DFT results

Formula & Symmetry & System & Theory & Remark & Result & expt. \\
\hline
strontium tin zinc antimonide SrSnZnSb2 & Cmc2_1 & - & DFT-HSE06 & - & calculated Eg 0.0 eV & - \\
Cu6SnTeSe4S4 & Imm2 & - & vdW-DF2 & - & volume per atom 24 Å³/atom & - \\
fcc Ag & - & - & EAM (force field) & - & volume per atom 17 Å³/atom & volume 17.05 Å³/atom (293 K, diffraction) \\
InGa6As5Sb2 & Imm2 & at 4.5 GPa & r2SCAN+rVV10+SOC & - & volume per atom 23 Å³/atom & - \\
niobium hafnium carbide Nb2HfC3 & Immm & - & DFT-r2SCAN & - & electrical resistivity at 300 K 24 μΩ-cm & - \\
CuNiSn intermetallic & P4/nmm & - & DFT-PBEsol & - & volume per atom 15 Å³/atom & - \\
At2I & C2 & - & HISS & - & calculated minimum vertical band gap 1.788 eV & - \\
NbV2Au3 intermetallic & P4/mmm & - & DFT-PBEsol & - & DOS within ~0.2 eV of EF 1.115 states/eV per atom; isotropic shear modulus μ (Hill approximation) 72.26 GPa; Young's modulus E in the Hill approximation 193.5 GPa; stiffness matrix element C11 284.3 GPa; stiffness matrix element C12 127.3 GPa; stiffness matrix element C13 178.3 GPa & - \\
RbClF6 & R-3m & - & DFT-PBEsol & - & bulk elastic modulus 14 GPa & - \\
CaO3 & Aea2 & - & AK13 & - & calculated Eg 3.7 eV & - \\
Ce2NBi & P4/nmm & - & r2SCAN+SOC & - & DOS within ~0.2 eV of EF 1.393 states/eV per atom; maximum spin magnetic moment on a single atom 0.915 μ_B; maximum on-site orbital magnetic moment (absolute value) 0.224 μ_B & - \\
MgTa3B8 & P6/mmm & - & r2SCAN+SOC & - & calculated Eg 0.0 eV & - \\
TlIn4I2Br3 & Imm2 & - & DFT (LDA) & - & formation energy per atom -0.9 eV atom⁻¹ & - \\
calcium thallium chloride CaTl2Cl4 & C2/m & - & DFT-PBEsol & - & ρ_calc 4.807 g cm⁻³; average nearest-neighbor distance 2.823 Å; lattice parameter a 13.25 Å; lattice constant b 4.033 Å; length of lattice vector c 8.596 Å; ∠(a, c) of the conventional cell 117.4 ° & - \\
MgCdZnO3 & P-3m1 & -3% uniaxial strain along [0001], other dimensions held & r2SCAN+D4 & - & static k value 15 & - \\
TiNi3 & Pm-3m & on the lattice of TiRh3 & GAM & - & minimum optical phonon frequency ω_min at the Γ point (imaginary modes negative) 155.1 cm^-1 & - \\
hcp Co & P6_3/mmc & +3% shear strain between [1-100] and [0001] & AM05 & - & DOS within ~0.2 eV of EF 0.833 states/eV per atom; Fermi-surface average of vF 3.515 10⁵ m/s; spin polarization near the Fermi level -63.14 %; maximum spin magnetic moment on a single atom 1.681 μ_B; total energy per atom referenced to zero strain 3.373 meV per atom; τ_shear 3.413 GPa & unstrained Co (P63/mmc): ordered moment 1.71 μB (powder, for Co) \\
NaMgLaAg intermetallic & F-43m & - & DFT-PBEsol & - & volume per atom 26 Å³/atom & - \\
sodium lithium oxide Na2LiO9 & Imm2 & - & DFT-r2SCAN & - & formation energy per atom -0.6 eV atom⁻¹ & - \\
NiPd5Ag2 intermetallic & P2/m & on the lattice of Pd5PtAg2 & optB86b-vdW+SOC & - & magnetization M 0.2 μ_B/atom & - \\
NbCrN & P4/nmm & - & HISS & - & minimum optical phonon frequency ω_min at the Γ point (imaginary modes negative) 152.5 cm^-1 & - \\
MoCu intermetallic & Pmmn & - & SCAN+rVV10 & doubtful: it includes the strain energy of another functional's geometry & formation energy per atom 0.3 eV atom⁻¹ & - \\
Al3PAs2 & Imm2 & - & GFN1-xTB (tight binding) & without LO-TO splitting & maximum zone-center phonon frequency (no LO-TO splitting) 404 cm^-1 & - \\
Sn3Zn3Te5Se & Cm & - & SCAN0 & - & calculated minimum vertical band gap 1.546 eV & - \\
CdSnSiO5 & C2/c & -1.6% uniaxial strain along [001] & HSEsol & - & calculated Eg 4.1 eV & - \\
LiRhF4 & Cmmm & - & DFT-r2SCAN & without LO-TO splitting & maximum zone-center phonon frequency (no LO-TO splitting) 571 cm^-1 & - \\
orthorhombic SnS & Pnma & at 3 GPa & DFT-r2SCAN & - & θD from elastic constants 256.5 K & SnS (orthorhombic, Pnma) at ambient pressure: Debye temperature 270 K (80 K) \\
ZrWMo2 intermetallic & Fm-3m & - & DFT-r2SCAN & - & total EPC strength λ 0.384; electronic mean free path ℓ at 300 K 9.433 nm & - \\
ordered In0.75Al0.25P0.5Sb0.5 & P3m1 & - & DFT-HSE06 & - & stiffness matrix element C44 23.02 GPa; polycrystalline Poisson's ratio ν (Hill average) 0.286; hardness (Vickers, empirical estimate) 4.228 GPa; polycrystalline longitudinal sound velocity 4.368 km/s; shear sound speed (polycrystalline) 2.391 km/s; θD from elastic constants 259.3 K & - \\
Ge7S5SeTe & R3m & - & DFT-r2SCAN & doubtful: it relaxed to a cell whose proportions differ from the given one's by over 8% & bulk elastic modulus 31 GPa & - \\
TaNiCoCu3 & R3m & - & r2SCAN+rVV10 & - & calculated Eg 0.0 eV & - \\
IrSiTe & P21/c & - & DFT-PBEsol & - & calculated minimum vertical band gap 1.226 eV & - \\